Computed values

Task: estimate the MACE-MPA-0 (machine-learned potential) result for a neutral Mg vacancy in Mg3PtPd2Zn3 in P-62m (27-atom cell, from the pure elements).
Answer: formation energy E_f 1.26 eV

Q: What does HSE06 hybrid DFT give for Ni2CaO5(100) surface in No. 59 (7.2 Å thick)?
A: The VBM depth below vacuum is 6.40 eV.

Q: What does PET-OMat-S+D3(BJ) (machine-learned potential) give for Hg2AgBSe4(100) surface in No. 82 (8.6 Å thick)?
A: The surface formation energy is 0.49 J m⁻².

Q: What does r2SCAN meta-GGA give for Al4NiCo2(11-20) surface in No. 160 (6.8 Å thick)?
A: The net spin moment is 0.43 μB per atom.

Task: estimate the r2SCAN meta-GGA result for a zinc atom occupying a niobium lattice site in rhombohedral perovskite potassium niobium oxide (1/7 substitution).
Answer: total magnetization of the cell 3 μB and largest local magnetic moment (spin contribution) 0.210 μB

Task: estimate the DFT-LDA result for a tellurium atom occupying a bromine lattice site (site 2 of 2) in CaHBr2 in No. 2 (1/16 substitution).
Answer: total magnetization of the cell 1 μB and largest local magnetic moment (spin contribution) 0.761 μB

Task: estimate the DFT-LDA result for a titanium atom occupying a gallium lattice site in AlGa2ScN4 in No. 65 (1/8 substitution) (remark: doubtful: the moment doesn't fit the electron count, so bands are partly filled on this k-mesh).
Answer: total magnetization of the cell 0.503 μB and largest local magnetic moment (spin contribution) 0.274 μB

Q: What does HSEsol give for TaS2 in R-3m?
A: The DOS within ~0.4 eV of E_F is 0.379 states/eV per atom.

Task: estimate the MS-PBEl result for InHf3N2 in No. 194.
Answer: DOS within ~0.4 eV of E_F 0.430 states/eV per atom

Task: estimate the PET-OMat-S (machine-learned potential) result for SnAu5 in No. 12.
Answer: cell volume per atom 19.0 Å³/atom
As measured, SnAu5 (R32) has a volume of 17.88 Å³/atom (diffraction).

Task: estimate the OFR2 result for Y12Pb2As7Sb7 in R-3 (far pair).
Answer: DOS within ~0.4 eV of E_F 0.316 states/eV per atom

Task: estimate the HSE06 hybrid DFT result for SrHN(001) surface in No. 62 (11.1 Å thick).
Answer: surface formation energy 0.41 J m⁻²

Q: What does HISS give for RuNb2Ta2(101) surface in No. 139 (9.4 Å thick) (remark: doubtful: it includes the strain energy of another functional's geometry)?
A: The surface formation energy is 3.14 J m⁻².

Q: What does r2SCAN meta-GGA give for a neutral Ge vacancy (site 2 of 2) in Ge3Si5 in P-4m2 (32-atom cell)?
A: The theoretical gap between the highest occupied and lowest unoccupied levels is 0.000 eV.

Q: What does BLYP give for a carbon atom occupying a nitrogen lattice site (site 1 of 2) in Al5N4As in No. 8 (1/12 substitution)?
A: The DOS within ~0.4 eV of E_F is 0.043 states/eV per atom.

Task: estimate the HSE06 hybrid DFT result for a phosphorus atom occupying an arsenic lattice site (4-fold site) in NiCoLaAs2 in No. 67 (1/12 substitution).
Answer: energy of substitution -0.50 eV

Q: What does HSE06 hybrid DFT give for Ga2SSeTe(010) surface in No. 8 (3.9 Å thick)?
A: The EA is 3.18 eV.

Task: estimate the DFT-LDA result for Co4LaCaGe4 in No. 123 (remark: doubtful: it includes the strain energy of another functional's geometry).
Answer: E_f -0.52 eV/atom

Q: What does rev-vdW-DF2 give for Re substituting for Pt (4-fold site) in Pt2Si in P31m (1 in 18)?
A: The DOS within ~0.4 eV of E_F is 0.323 states/eV per atom.

Q: What does DFT (PBEsol) give for Au2Y(001) surface in No. 139 (13.4 Å thick)?
A: The DOS within ~0.2 eV of E_F is 0.603 states/eV per atom.

Q: What does r2SCAN meta-GGA give for a rhenium atom occupying a manganese lattice site in Ruddlesden–Popper Mn2Ca3O7 in No. 36 (1/8 substitution) (remark: not the ground state; doubtful)?
A: The energy of substitution is 0.97 eV.

Q: What does DFT (PBEsol) give for RhNaF6 in No. 225?
A: The E_f is -1.81 eV/atom.

Q: What does r2SCAN meta-GGA give for Pt substituting for Cu (site 1 of 3) in Mg2HfCu9 in R-3m (1 in 36)?
A: The DOS within ~0.4 eV of E_F is 0.470 states/eV per atom.

Q: What does r2SCAN+rVV10 give for RuBa2O2Se2 in No. 12 (remark: doubtful: it includes the strain energy of another functional's geometry)?
A: The E_f is -1.93 eV/atom.

Q: What does r2SCAN meta-GGA give for GaMn4Hf5(110) surface in No. 123 (8.9 Å thick) (remark: doubtful: the cells may differ in a second way, such as a distortion that only some of them made, so their differences needn't come from the stated change)?
A: The WF is 4.29 eV.

Task: estimate the DFT (PBEsol) result for Pt4MoVSi6 in No. 6.
Answer: DOS within ~0.4 eV of E_F 0.234 states/eV per atom

Q: What does r2SCAN+D3(BJ)-ATM give for Ca2SrTe3(010) surface in No. 71 (12.8 Å thick)?
A: The surface formation energy is 0.42 J m⁻².

Q: What does r2SCAN meta-GGA give for the (100) surface of TiV5 in Cmmm (4.3 Å film)?
A: The surface formation energy is 2.39 J m⁻².

Task: estimate the DFT (PBEsol) result for Li16AuCu3 in No. 87.
Answer: cell volume per atom 15.5 Å³/atom

Task: estimate the PBEsol+DMFT result for Zr2Fe8Si3Ge in Amm2.
Answer: theoretical energy gap 0.00 eV

Q: What does r2SCAN+D3(BJ)-ATM+SOC give for a sheet of ordered In2S1.5Se1.5 in No. 6 (thickness of 2 layers) (remark: doubtful)?
A: The VBM depth below vacuum is 4.45 eV.

Task: estimate the DFT (PBEsol) result for an indium atom occupying a tin lattice site (next to 2 Si and 2 Sn) in Sn2GeSi11 in No. 1 (1/4 substitution).
Answer: DOS within ~0.4 eV of E_F 0.092 states/eV per atom